Calculated properties

formula; symmetry; system; theory; remark; result; experiment
Zr3Al3C5; P63/mmc; -; r2SCAN meta-GGA; doubtful: it includes the strain energy of another functional's geometry; formation energy per atom -0.76 eV/atom; -
α-Ga4GeO8; -; +2% biaxial strain in (010), no Poisson relaxation; DFT (PBEsol); -; "average nearest-neighbor distance ⟨dNN⟩ 1.878 Å; distance from gallium to the closest atom in its first coordination shell 1.837 Å; longest Ga bond length in the first coordination shell 2.134 Å"; -
Li1 Pd7; Fm-3m, #225; -; PET-OMAD-S (machine-learned potential); -; "Hill-averaged shear modulus GH 51.11 GPa; VRH-averaged elastic modulus E 139.5 GPa; C11 206.3 GPa; C12 153.8 GPa; C44 79.62 GPa; ν_VRH 0.364"; -
rocksalt CoO; -; -; vdW-DF-cx; not the ground state; maximum site-projected spin moment 2.287 μB; ordered moment 3.8 μB (NaCl type, for Co, extrapolated to 0 K)
nickeline (NiAs); P63/mmc; -3% biaxial strain in the (0001) plane, other dimensions held; DFT (PBEsol); -; "average nearest-neighbor distance ⟨dNN⟩ 2.366 Å; distance from arsenic to the closest atom in its first coordination shell 2.366 Å; longest As bond length in the first coordination shell 2.366 Å"; -
ordered PtS0.25SeTe0.75; P3m1, #156; -; DFT (PBE); doubtful: it includes the strain energy of another functional's geometry; formation energy per atom -0.29 eV/atom; -
NaFe3Si2; Imma; -; DFT (PBE); -; formation energy per atom -0.08 eV/atom; -
ordered W0.5Mo0.5S2; -; 2D sheet, under an in-plane biaxial strain of +4%; LDA (VWN); -; computed smallest direct gap 1.411 eV; -
Mo1 Se1 Te1; P-6m2, #187; -; DFT-LDA; -; bulk modulus K 51 GPa; -
Bi3 Sb5; R3m, #160; -; DFT (PBEsol); doubtful: the gap is so narrow that the bands may be crossed or inverted; computed band gap Eg 0.06 eV; -
Mg3 S5 Se1 Zn3; P3m1, #156; -; r2SCAN meta-GGA; -; electron band mass 0.23 m0; -
CsCl-type CoGa; -; uniaxial [110] strain of -3.6%, laterally clamped; AM05; -; lowest zone-centre optic mode frequency (negative when imaginary) 248.1 cm^-1; -
Ag3 Cu2 In1; P-6m2, #187; -; PW91; -; computed band gap Eg 0.00 eV; -
tetra-auricupride (AuCu); -; -; DFT-LDA; -; "electronic DOS in a window of about ±0.2 eV centered on the Fermi energy 0.296 states/eV per atom; average band velocity magnitude at EF 9.323 10⁵ m/s; direction-averaged Drude plasma frequency 7.968 eV; unscreened plasma energy in the basal plane 7.890 eV; Drude plasma frequency for light polarized along c 8.122 eV; direction-averaged ρλ 8.704 10⁻¹⁶ Ω m²"; -
ordered Hf0.5Zr0.5SiO4; I-4, #82; -; SevenNet-0+D3(BJ) (machine-learned potential); -; formation energy per atom -3.20 eV/atom; -
BeTe; F-43m; -; GW (G0W0 from PBE); -; computed band gap Eg 2.82 eV; band gap 2.8 eV (zinc blende, 300 K, indirect, optical reflection)
Ge2 Pb1 Sn1 Te5; P3m1, #156; +2% isotropic strain within the (0001) plane; SCAN; doubtful; electronic DOS in a window of about ±0.2 eV centered on the Fermi energy 0.431 states/eV per atom; -
InGaSe2; P4/mmm; +4.5% biaxial strain in the (001) plane; DFT (PBE); -; computed band gap Eg 0.00 eV; -
Lu1 O6 Sc1 Ti2; P-3m1, #164; +0.8% isotropic strain within the (10-10) plane; DFT (PBE); -; "electronic DOS in a window of about ±0.2 eV centered on the Fermi energy 0.463 states/eV per atom; spin polarization near the Fermi level 58.43 %; maximum site-projected spin moment 0.459 μB; ΔE vs. the undeformed cell 1.251 meV atom⁻¹; average of the two in-plane principal stresses (tension taken as positive) 2.216 GPa"; -
Cl1 Cu1 F1 H1; R3m, #160; +2% isotropic strain within the (0001) plane; DFT-LDA; -; "ΔE vs. the undeformed cell 3.858 meV atom⁻¹; average of the two in-plane principal stresses (tension taken as positive) 1.974 GPa"; -
Ir1 Pt1; Cmmm, #65; -; DFT-LDA; -; "electronic DOS in a window of about ±0.2 eV centered on the Fermi energy 1.239 states/eV per atom; average band velocity magnitude at EF 5.363 10⁵ m/s"; -
chalcopyrite MgSiP2; -; -1.5% isotropic strain within the (001) plane; PBE+D3; -; harmonic mean of the directional hole effective masses 0.337 m0; -
ordered Ga0.5Al0.5N; P4/mmm, #123; -; DFT (PBEsol); without LO-TO splitting; highest-frequency Γ mode without LO–TO splitting 641 cm^-1; -
ordered W0.5Mo0.5O3; P21, #4; uniaxial [100] strain of +2.25%, laterally clamped; HSE06@PBE; -; computed band gap Eg 3.02 eV; -
Al2 N3 Y1; Cmc21, #36; +1% [010] uniaxial strain; DFT (PBEsol); -; "longest Y bond length in the first coordination shell 2.390 Å; average strain perpendicular to the loading direction -0.345 %"; -
Mo1 Ta1 Te4; P-6m2, #187; +2% isotropic strain within the (0001) plane; rev-vdW-DF2; -; computed band gap Eg 0.00 eV; -
Mo1 N1; P63/mmc, #194; uniaxial [0001] strain of +1.6%, laterally clamped; DFT-LDA; -; electronic DOS in a window of about ±0.2 eV centered on the Fermi energy 0.392 states/eV per atom; -
Fe1 Mn1 Ni2; Pmmm, #47; -; SevenNet-l3i5 (machine-learned potential); -; "Hill-averaged shear modulus GH 64.31 GPa; VRH-averaged elastic modulus E 167.5 GPa"; -
Co3 Cr1 Se4 Tl2; P-4m2, #115; -; rev-vdW-DF2; doubtful; formation energy per atom -0.23 eV/atom; -
tetragonal perovskite KNbO3; -; -; HSE06@PBE; -; computed band gap Eg 3.49 eV; -
cuprite (Cu2O); -; +1.5% [111] uniaxial strain; PET-MAD-S 1.6 (machine-learned potential); -; average volume per atom 12.7 Å3/atom; unstrained Cu2O (Pn-3m): volume 12.96 Å³/atom (diffraction)
Al2 As6 Ga3 In1; C2, #5; shear strain of +5.4% between the [001] and [010] directions; DFT (PBE); -; electron band mass 0.04 m0; -